Calculated properties

Compound  Symmetry  Case  Method  Remark  Atomic volume [Å^3/atom]  measured
zircon-type hafnium orthosilicate  -  biaxially strained by +2% in the (001) plane  DFT-LDA  -  10.8  unstrained HfSiO4 (I41/amd): volume = 10.73 Å³/atom (diffraction)
Ti3Cu4  I4/mmm  -1% uniaxial strain along [001]  DFT (PBEsol)  -  13.4  unstrained Ti3Cu4 (I4/mmm): volume = 13.86 Å³/atom (diffraction)
Zn3BeS4  P-43m  -  DFT (PBEsol)  -  17.9  -
Ca3AtI5  R3  -  PET-MAD-S 1.6+D3(BJ) (machine-learned potential)  -  40.8  -
MoSi5C6  P3m1  -  DFT (PBEsol)  -  10.7  -
AlB3P2As2  Cmm2  -  LAK  -  15.2  -
GaIn4P4Sb  Imm2  external pressure of 1.5 GPa  r2SCAN meta-GGA  -  25.7  -
Sn2SiGe5  Cm  -  DFT-LDA  -  24.0  -
MgCaS2  R-3m  -  DFT (PBEsol)  -  19.8  -
PtCu2Ni3  C2/m  -  r2SCAN meta-GGA  -  11.7  -
Ga2SrB2N  I4/mmm  external pressure of 5 GPa  DFT (PBEsol)  -  12.7  -
Li2CsAsBr6  R-3  -  r2SCAN meta-GGA  -  34.5  -
BAl4As4Sb  I-4m2  -  DFT (PBEsol)  -  22.0  -
TiAl2MgO6  R3  [0001] axis strained uniaxially by -3.6%  DFT (PBEsol)  -  9.1  -
2H-barium nickel trioxide  P6_3/mmc  -  r2SCAN+rVV10  -  13.0  volume = 13.20 Å³/atom (diffraction)
scandium monosilicate (Sc2SiO5)  Cmc2_1  -  r2SCAN meta-GGA  -  11.5  -
Y2Ir2Cu  Immm  -  DFT (PBEsol)  -  19.0  -
Au2BeBr4  I-42m  -  DFT (PBEsol)  -  27.5  -
TlSiP  R3m  -  DFT (PBEsol)  -  24.3  -
WNbSiC3  P3m1  biaxially strained by +1.6% in the (10-10) plane  HSE06 hybrid DFT  -  12.5  -
Al2Ga2N3As  Pmm2  -  optB88-vdW  -  13.9  -
strontium hafnium oxide (SrHfO3)  R-3c  -  r2SCAN meta-GGA  -  13.7  -
OsRbCsO4  I-4  -  DFT (PBEsol)  -  26.3  -
TiBaP2  R-3m  -  OFR2  -  22.2  -
brownmillerite In2Sr2O5  -  biaxially strained by +2.4% in the (100) plane  DFT (PBEsol)  -  15.8  unstrained In2Sr2O5 (Ima2): volume = 15.46 Å³/atom (diffraction)
SrCu5  F-43m  -  mBEEF  -  15.5  SrCu5 (P6/mmm): volume = 16.21 Å³/atom (diffraction)
NbRhIr2  P4/mmm  -  SG4  -  14.5  -
Ca2SiGe3O10  P-1  -  r2SCAN+rVV10  -  10.8  -
Ag5ScSi  P4/mmm  -  PET-MAD-S 1.6 (machine-learned potential)  doubtful: it relaxed to a cell whose proportions differ from the given one's by over 8%  18.5  -
GaZnTaGe  I-4m2  -  HISS  -  15.4  -
Al4RhCu3  Cmmm  -  PET-OMat-S (machine-learned potential)  -  13.3  -
Cs2TlInBr4  P2/m  -  DFT-LDA  -  37.8  -